DFT results

hybrid DFT (HSE06) predicts that Mg4Sc4ZnCu (space group Cmmm) has a calculated VBM–CBM gap of 0.0 eV. DFT (r2SCAN) gives Mn₂AlB₂ MAB phase (space group Cmmm) ([100] axis strained uniaxially by +1%) a lowest optical-branch frequency at the BZ center (negative for an imaginary mode) of 225.7 cm⁻¹. DFT (r2SCAN) gives VTaO₅ (space group C2/c) an average volume per atom of 14 Å³ per atom. Experimentally, VTaO5 (Pnma) has a volume of 16.19 Å³/atom (diffraction). r2SCAN+SOC predicts that IrAgCu₆ (space group P4/mmm) has a density of electronic states g(E) within roughly 0.2 eV on either side of the Fermi level of 0.498 states/eV per atom. DFT (r2SCAN) gives RbNaAg₂Se₂ (space group P3̄m1) a calculated minimum direct energy gap of 0.481 eV. DFT-PBEsol gives CsTlCu₂Br₃Cl (space group P1) (-1.2% biaxial strain parallel to (001)) a lowest optical-branch frequency at the BZ center (negative for an imaginary mode) of 18.02 cm⁻¹, a mean electronic dielectric constant ε∞ of 3.867 and an orientationally averaged refractive index in the long-wavelength limit of 1.966. hybrid DFT (HSE06) predicts that Ta10PdPt (space group C2/m) has a density of electronic states g(E) within roughly 0.4 eV on either side of the Fermi level of 0.669 states/eV per atom and a max. Γ phonon freq. (computed cell) of 185.5 cm⁻¹. DFT (r2SCAN) gives RbNbSe₃ (space group Cmc2₁) (-1% biaxial strain parallel to (001)) (remark: without LO-TO splitting) a highest-frequency Γ mode without LO–TO splitting of 326 cm⁻¹. EV93 predicts that Ba₂OsO₆ (space group P3̄m1) has a mean electronic dielectric constant ε∞ of 5.586 and an orientationally averaged refractive index in the long-wavelength limit of 2.363. MACE-MPA-0 (machine-learned potential) gives Mg₂CdZnSe₄ (space group Cm) an E_form of -1.0 eV atom⁻¹. hybrid DFT (HSE06) predicts that Sr₄AsP₁₁ (space group P1) has a calculated minimum direct energy gap of 2.165 eV. MS-PBEl predicts that Cd3MgS2Se2 (space group R3m) has an E_form of -0.8 eV atom⁻¹.